Computed values

moschelite (HgI) ([100] axis strained uniaxially by +0.75%) was studied in BLYP+D3(BJ) (remark: doubtful: the gap is so narrow that the bands may be inverted), where its electron band mass equals 0.13 m_e.
Within PET-OMAD-S (machine-learned potential), ordered Sn0.3Si0.7 (I-4m2, tetragonal) ([001] axis strained uniaxially by -0.75%) is found to have a mean atomic volume of 23.7 Å^3/atom.
Within r²SCAN, Tl3Cu5O4 (C2) (remark: doubtful) is found to have an electron band mass of 1.18 m_e.
Within PBE, InAl2As2Sb (Cm, monoclinic) (keeping the GaAl2As2Sb lattice) is found to have a computed minimum direct energy gap of 0.965 eV.
delta-WC was studied in r²SCAN, where its near-Fermi-level density of states (DOS, window half-width ≈ 0.2 eV) equals 0.129 states/eV per atom, its Hill shear modulus equals 296.9 GPa, its Young's modulus E in the Hill approximation equals 715.3 GPa, its single-crystal elastic constant C11 equals 736.8 GPa, its single-crystal elastic constant C12 equals 241.2 GPa and its single-crystal elastic constant C13 equals 174.9 GPa. Experimentally, it has a shear modulus of 304 GPa (polycrystal, ultrasonic velocities to 14 GPa), a Young's modulus of 696 GPa (simple hexagonal), a C11 of 720 GPa (single crystal), a C12 of 254 GPa (single crystal, ultrasonic pulse-echo) and a C13 of 267 GPa (single crystal).
Within PBEsol, TiSiN2O (Cm, monoclinic) is found to have a ρ of 3.046 g/cm³, an average nearest-neighbor distance of 1.727 Å, an a of 5.321 Å, a lattice constant b of 9.594 Å, a c of 5.200 Å and a conventional-cell β of 99.81 deg.
body-centered cubic Ti was studied in r²SCAN, where its ρ equals 4.446 g/cm³, its average nearest-neighbor distance equals 2.853 Å, its a equals 3.295 Å and its mean distance d_avg of the 8 nearest atoms from the Ti site equals 2.853 Å. As measured, Ti (Im-3m) has a density of 4.35 g/cm³ (β, bcc, high-temperature phase) and a = 3.32 Å (bcc).
Bi2S2Te (I41md, tetragonal) was studied in rev-vdW-DF2, where its mean atomic volume equals 31.7 Å^3/atom.
NiAu4 (Im-3m, cubic) was studied in PBEsol (remark: without LO-TO splitting), where its top zone-centre optical mode equals 289 1/cm.
In2GaAl3As6 (Cm, monoclinic) (biaxially strained by +1% in the (010) plane) was studied in SevenNet-l3i5 (machine-learned potential), where its mean atomic volume equals 25.9 Å^3/atom.
Within optB88-vdW, WReS3Se (P3m1) is found to have a heat of formation of -0.67 eV/atom.
Within PET-MAD-S 1.6 (machine-learned potential), TiSi4C4Sn (P3m1, trigonal) is found to have a mean atomic volume of 13.2 Å^3/atom.
ordered Sn0.125Ge0.125Si0.75 (R3m, rhombohedral) (at a pressure of 1 GPa) was studied in GW (G0W0@PBE), where its computed minimum direct energy gap equals 0.570 eV.
Within PET-OMAD-S (machine-learned potential), In2AlAs3 (P3m1, trigonal) is found to have a mean atomic volume of 26.4 Å^3/atom.
umangite (Cu3Se2) (+2.25% (001) biaxial strain, out-of-plane dimension fixed) was studied in PBE, where its near-Fermi-level density of states (DOS, window half-width ≈ 0.2 eV) equals 0.851 states/eV per atom.
ordered Zr0.5Ti0.5Si2 (F222, orthorhombic) ([001] axis strained uniaxially by +2%) was studied in PET-MAD-S 1.6 (machine-learned potential), where its mean atomic volume equals 15.5 Å^3/atom.
Within PBEsol, Zn6S2Se3Te (P3m1, trigonal) (+3% [0001]/[1-100] shear strain) (remark: doubtful: the gap is so narrow that the bands may be inverted) is found to have an orientationally averaged effective hole mass (harmonic average) of 0.271 m_e.
Within PBEsol, ReMoS6 (P4/mmm, tetragonal) (at a pressure of 4 GPa) is found to have a mean atomic volume of 23.7 Å^3/atom.
Within PET-MAD-S 1.6 (machine-learned potential), CaHgI3 (R3c, rhombohedral) is found to have a lowest optical phonon frequency at Γ (imaginary shown as negative) of -52.62 1/cm.
WO2Cl2 (Pmc21, orthorhombic) ([100] axis strained uniaxially by -2%) was studied in PBEsol (remark: doubtful), where its electron band mass equals 0.66 m_e.
Within LDA, ordered Si0.125Ge0.875 (P-43m, cubic) is found to have a Hill shear modulus of 57.19 GPa, a Young's modulus E in the Hill approximation of 137.3 GPa, a single-crystal elastic constant C11 of 133.5 GPa, a single-crystal elastic constant C12 of 47.65 GPa and a single-crystal elastic constant C44 of 69.32 GPa.
Within r²SCAN, In2GaP3 (P3m1, trigonal) is found to have a Debye temperature (elastic) of 337.3 K.
Within PBE+D3, Al4Te2SeS (P3m1) (-1.5% biaxial strain in the (0001) plane) is found to have a strain-induced change in total energy of 3.805 meV atom⁻¹ and a mean in-plane stress (negative in compression) of -1.512 GPa.
InGaN2 (I-42d) was studied in PET-OMAD-S (machine-learned potential), where its energy per atom referenced to the P-6m2 structure equals -274.4 meV atom⁻¹.
Within r²SCAN, LiBaNiF6 (P-31c, trigonal) is found to have a magnetic moment of 0.11 μB per atom.
SnSe2 (Pa-3, cubic) was studied in LDA (remark: doubtful: it includes the strain energy of another functional's geometry), where its energy relative to the 1T phase equals 192.5 meV atom⁻¹.
Within PBEsol, GaInO3 (R3, rhombohedral) is found to have a single-crystal elastic constant C33 of 208.2 GPa and a single-crystal elastic constant C44 of 49.58 GPa.
Within PBE, PtNi (R-3m, rhombohedral) is found to have a near-Fermi-level density of states (DOS, window half-width ≈ 0.2 eV) of 1.420 states/eV per atom, an average Fermi velocity of 3.400 10⁵ m/s, a spin polarisation near the Fermi level of -62.98 % and a maximum spin magnetic moment on a single atom of 0.774 μ_B. Measurements on Ni0.5Pt0.5 (alloy, Fm-3m) find an ordered moment of 0.28 μB (for Ni, magnetic diffuse neutron scattering).
Within SevenNet-l3i5 (machine-learned potential), Ta4Co6RhCu (Cm, monoclinic) is found to have a mean atomic volume of 13.2 Å^3/atom.
Within LDA, Ca2ScTaO6 (Pmm2, orthorhombic) (keeping the Pb2ScTaO6 lattice) is found to have a computed E_gap of 2.75 eV.
Within PBE, Li4SbNbO6 (C2, monoclinic) is found to have a mean distance d_avg of the 6 nearest atoms from the Nb site of 2.021 Å.
Within PBE, B2 PdCu (Pm-3m) (at 12 GPa) (remark: doubtful) is found to have a near-Fermi-level density of states (DOS, window half-width ≈ 0.2 eV) of 0.695 states/eV per atom.